DFT results

Within r²SCAN, TlMgHgNbO6 (R3, rhombohedral) is found to have a mean atomic volume of 12.2 Å3/atom. Ba2CaO2I2 (I4/mmm) was studied in r²SCAN, where its mean atomic volume equals 28.0 Å3/atom. Hf3C2N (P-3m1, trigonal) was studied in r²SCAN, where its mean atomic volume equals 12.2 Å3/atom. Within r2SCAN+rVV10, Sc2Te3 (R-3m, rhombohedral) is found to have a mean atomic volume of 30.0 Å3/atom. Measurements on Sc2Te3 (Fddd) find a volume of 29.41 Å³/atom (298 K, diffraction). KBTeO5 (Pna21, orthorhombic) was studied in r²SCAN, where its mean atomic volume equals 12.1 Å3/atom. Li2FeO4 (Fd-3m) was studied in r2SCAN+rVV10, where its mean atomic volume equals 9.4 Å3/atom. NdTaO4 (P21, monoclinic) was studied in r²SCAN, where its mean atomic volume equals 13.3 Å3/atom. Experimentally, NdTaO4 (C2/c) has a volume of 13.06 Å³/atom (diffraction). Ti10Cd2PbB16 (Immm, orthorhombic) was studied in r²SCAN, where its mean atomic volume equals 10.8 Å3/atom. Within r²SCAN, Ir11Pt2HgSn12Bi2 (R-3m, rhombohedral) is found to have a mean atomic volume of 20.6 Å3/atom. Within r2SCAN+rVV10, ScHf3P2S4 (R-3m) is found to have a mean atomic volume of 20.6 Å3/atom. Within r²SCAN, Pr5Ga3 (Cm, monoclinic) is found to have a mean atomic volume of 29.1 Å3/atom. Measurements on Pr5Ga3 (P4/ncc) find a volume of 28.56 Å³/atom (diffraction). Within r²SCAN, Co2NbAl (P4/mmm, tetragonal) is found to have a mean atomic volume of 13.2 Å3/atom. NaLa4Pd15 (R-3m) was studied in r²SCAN, where its mean atomic volume equals 18.1 Å3/atom. Mn2GeC (P63/mmc, hexagonal) was studied in r²SCAN, where its mean atomic volume equals 11.2 Å3/atom. Within r²SCAN, alpha'-Sr2SiO4 (Pnma, orthorhombic) is found to have a mean atomic volume of 13.9 Å3/atom. Y2CuPaO6 (R-3m, rhombohedral) was studied in r²SCAN, where its mean atomic volume equals 14.2 Å3/atom.